DFT results

| Compound | Symmetry | System | experimental value | Theory | Bulk modulus [GPa] |
|---|---|---|---|---|---|
| LiAgZn2Si2O6(OH)2 | P1 | - | - | r²SCAN+D4 | 94 |
| barium chlorovanadate apatite | - | - | - | r²SCAN+U | 61 |
| AuTaS3 | Cmcm | - | - | r2SCAN | 103 |
| Ba2VSe4 | P21/m | - | - | r²SCAN+rVV10 | 31 |
| TiAl4C4 | P-3m1 | - | - | r2SCAN | 188 |
| Sc2Cr3O12 (scandium chromate) | R-3 | - | - | r²SCAN+rVV10 | 18 |
| Sr4CeO6 | R-3c | - | - | r2SCAN | 76 |
| CsGa3Zr3Te3 | Immm | - | - | r²SCAN+rVV10 | 47 |
| Mg5Ag9 | Pmma | - | - | r2SCAN | 79 |
| ReBr3 (rhenium tribromide) | P21/m | - | - | r²SCAN+rVV10 | 14 |
| Dy2O3 (dysprosium oxide) | R-3m | NSP calculation | Dy2O3 (Ia-3): bulk modulus = 150.6 GPa (polycrystal, sonic resonance) | r2SCAN | 143 |
| Li2MnN | P6/mmm | - | - | r2SCAN | 73 |